Computed values

SnSiO4(100) slab [No. 31], slab thickness = 5.9 Å by HSE06@PBE => theoretical smallest direct gap 3.129 eV
PbZnTe2 [No. 186], 2D sheet, 3-layer-thick film by HSE06 => theoretical smallest direct gap 1.423 eV
K2BiSbTe4(010) slab [No. 12], slab thickness = 4.5 Å by PBEsol => theoretical smallest direct gap 1.534 eV
Mg3SSe2 [No. 164] by LDA => theoretical smallest direct gap 2.350 eV
In2AlPAs2 [Cm], (010) surface, 4.1 Å film by PBE+D3(BJ) => theoretical smallest direct gap 1.826 eV
BiSb3Se2Te4 [No. 8], 2D sheet, 2-layer-thick film by PBE0@PBE => theoretical smallest direct gap 1.143 eV
Ta2O5 [No. 65] by HSE03 => theoretical smallest direct gap 3.995 eV; vs measured: Ta2O5 (Amm2): band gap 4.0 eV (powder, diffuse reflectance)
Pb2SeTe [No. 166] by PBEsol => theoretical smallest direct gap 0.420 eV; vs measured: PbSe0.5Te0.5 (alloy, Fm-3m): band gap 0.3 eV (300 K, optical gap)
In2TeSe [No. 31], 2D sheet, layer count 1 by HSEsol => theoretical smallest direct gap 2.147 eV
AlPO4(100) slab [No. 82], slab thickness = 10.1 Å by HSE06@PBE => theoretical smallest direct gap 5.763 eV
wurtzite AlP(11-20) slab, slab thickness = 7.8 Å by PBE0@PBE => theoretical smallest direct gap 3.322 eV; vs measured: bulk AlP (cubic, F-43m): smallest direct gap 3.6 eV (4.2 K, at Γ point)
GeSSe [P3m1], sheet, 4 layers by HSE06 (remark: doubtful: the step to a band edge, which was taken from another method's bands, may not hold here) => theoretical smallest direct gap 0.859 eV
LiBeBO3 [P-1], (010) surface, 7.9 Å film by PBE => theoretical smallest direct gap 4.696 eV
MoAsBr [No. 160], 2D sheet, layer count 1 by LDA => theoretical smallest direct gap 0.703 eV
ScInO3(11-20) slab [No. 161], slab thickness = 10.8 Å by PBE => theoretical smallest direct gap 2.166 eV
wurtzite AlN [P63mc], (10-10) surface, 16.2 Å film by HSE06@PBE => theoretical smallest direct gap 4.172 eV; vs measured: bulk AlN (wurtzite, P63mc): band gap 5.9 eV (300 K)